Simulation summary

| Compound | Symmetry | Case | Functional | Remark | Formation energy [eV] | measured |
|---|---|---|---|---|---|---|
| NbW2 | I4/mmm | neutral W vacancy, 27-atom cell, W-rich | TPSS | doubtful: it includes the strain energy of another functional's geometry | 4.35 | - |
| W₃Re | Pm3̄n, cubic | neutral Re-on-W antisite (ReW), 32-atom host supercell, Re-rich regime | PET-OMAD-S (machine-learned potential) | - | 0.13 | - |
| molybdenum mononitride (MoN) | P6₃/mmc, hexagonal | neutral C interstitial defect (Cᵢ), 32-atom host supercell, Mo-rich regime | r2SCAN | doubtful: it includes the strain energy of another functional's geometry | 3.96 | - |
| BaSrTi2O6 | R3m | neutral Ti vacancy (site 1 of 2), 30-atom cell, from the pure elements | AM05 | doubtful: it includes the strain energy of another functional's geometry | 14.95 | - |
| Au₃Ag | R3̄m, rhombohedral | neutral missing Au atom (VAu) (site 4 of 4), 32-atom host supercell, Au-rich regime | r2SCAN | - | 0.30 | - |
| GeBi₂Sb₂Te₇ | P3m1, trigonal | neutral missing Te atom (VTe) (site 7 of 7), vs. pure elements, 48 atoms/cell | rVV10 | - | 1.46 | - |
| ordered Ba₀.₅Sr₀.₅In₂As₂ | P3̄m1, trigonal | neutral Li interstitial defect (Liᵢ), vs. pure elements, 30 atoms/cell | PBE | doubtful | 0.18 | - |
| WTiO₄ | P4̄2₁m, tetragonal | neutral Ti-on-W antisite (TiW), vs. pure elements, 24 atoms/cell | optB88-vdW | doubtful: it includes the strain energy of another functional's geometry | -3.89 | - |
| GeCSi₁₀ | P1, triclinic | neutral missing Si atom (VSi) (site 3 of 10), vs. pure elements, 36 atoms/cell | LDA | doubtful: it includes the strain energy of another functional's geometry | 3.06 | - |
| fcc copper | - | neutral vacancy (VCu), vs. pure elements, 27 atoms/cell | PBEsol | - | 1.14 | Cu (Fm-3m): vacancy formation energy = 1.26 eV (by positron annihilation) |
| ordered Sb₂S₁.₅Te₁.₅ | P1̄, triclinic | neutral S self-interstitial (Sᵢ), vs. pure elements, 30 atoms/cell | r2SCAN+rVV10 | doubtful: it includes the strain energy of another functional's geometry | 2.24 | - |
| AlPSe4 | C2 | neutral Se-on-P antisite, 36-atom cell, from the pure elements | r2SCAN+D3(BJ) | - | 2.39 | - |
| half-Heusler TiPtGe | F-43m | neutral Ti-on-Pt antisite, 48-atom cell, from the pure elements | PBEsol | - | 4.47 | - |
| ordered Cd₀.₇₅Zn₀.₂₅Te | P4̄3m, cubic | neutral Cd-on-Zn antisite (CdZn), vs. pure elements, 32 atoms/cell | PET-OMAD-S (machine-learned potential) | - | 0.02 | - |
| cristobalite-type BAsO4 | I-4 | neutral As-on-B antisite, 30-atom cell, from the pure elements | PBEsol | - | 5.21 | - |
| IrAgCuAl₉ | P4mm, tetragonal | neutral missing Al atom (VAl) (next to 8 Al and 4 Ir), vs. pure elements, 24 atoms/cell | PET-OMAD-S (machine-learned potential) | - | 0.36 | - |
| ScGa3O6 | P-3m1 | neutral O vacancy (next to 1 Ga and 3 Sc), 30-atom cell, from the pure elements | PBE | - | 4.88 | - |
| sulvanite-type copper niobium sulfide | - | neutral Cu-on-Nb antisite (CuNb), vs. pure elements, 32 atoms/cell | PBE | doubtful: it includes the strain energy of another functional's geometry | 4.81 | - |
| InSbTe3 | - | neutral Te vacancy (next to 3 In and 3 Sb) in a sheet, 20-atom cell, from the pure elements | r2SCAN | doubtful: it includes the strain energy of another functional's geometry | 1.58 | - |
| Zr₂CN | P4/mmm, tetragonal | neutral missing N atom (VN) (site 2 of 2), vs. pure elements, 48 atoms/cell | PBE | - | 3.03 | - |
| NbWSe2Te2 | P-6m2 | neutral W vacancy, 24-atom cell, from the pure elements | LDA | doubtful: it includes the strain energy of another functional's geometry | 2.53 | - |
| InGaAl2N4 | P-42m | neutral Al-on-In antisite, 32-atom cell, from the pure elements | PET-OMat-S (machine-learned potential) | - | -3.22 | - |
| ordered YSc₀.₅Ga₀.₅N₂ | R3m, rhombohedral | neutral O interstitial defect (Oᵢ), vs. pure elements, 32 atoms/cell | MACE-MPA-0 (machine-learned potential) | - | -0.20 | - |
| theta-alumina | - | neutral missing O atom (VO) (site 2 of 3), 60-atom host supercell, O-rich regime | r2SCAN | - | 6.80 | - |
| IrAl | P3m1, trigonal | neutral missing Al atom (VAl) (site 3 of 4), (0001) biaxial strain ε = -3%, 32-atom cell, Al-rich limit | r2SCAN | doubtful: it includes the strain energy of another functional's geometry | 1.63 | - |
| ordered SnS₀.₅Se₁.₅ | P3m1, trigonal | neutral Se-on-Sn antisite (SeSn) (next to 6 Se), vs. pure elements, 24 atoms/cell | MACE-MPA-0+D3(BJ) (machine-learned potential) | - | 1.57 | - |
| LiScS₂ | P3m1, trigonal | neutral missing S atom (VS) (site 1 of 6), vs. pure elements, 36 atoms/cell | SevenNet-l3i5+D3(BJ) (machine-learned potential) | - | 2.19 | - |
| rock salt cadmium oxide | - | neutral missing Cd atom (VCd), 32-atom host supercell, O-rich regime | r2SCAN+D4 | doubtful: it includes the strain energy of another functional's geometry | 2.14 | - |
| cubic perovskite cesium cadmium fluoride | Pm3̄m, cubic | neutral missing Cd atom (VCd), vs. pure elements, 40 atoms/cell | r2SCAN | doubtful | 7.93 | - |
| ordered In₀.₅Al₀.₅Sb | I4̄2d, tetragonal | neutral Al-on-Sb antisite (AlSb), vs. pure elements, 32 atoms/cell | PET-OMAD-S+D3(BJ) (machine-learned potential) | - | 2.17 | - |
| GaAl₂N₃ | P3m1, trigonal | neutral missing N atom (VN) (next to 1 Al and 3 Ga), vs. pure elements, 24 atoms/cell | PET-OMat-S (machine-learned potential) | - | 2.94 | - |
| LiGaAsI | R3m | neutral Ga interstitial, 28-atom cell, from the pure elements | PBE+D3(BJ) | doubtful: it includes the strain energy of another functional's geometry | 1.55 | - |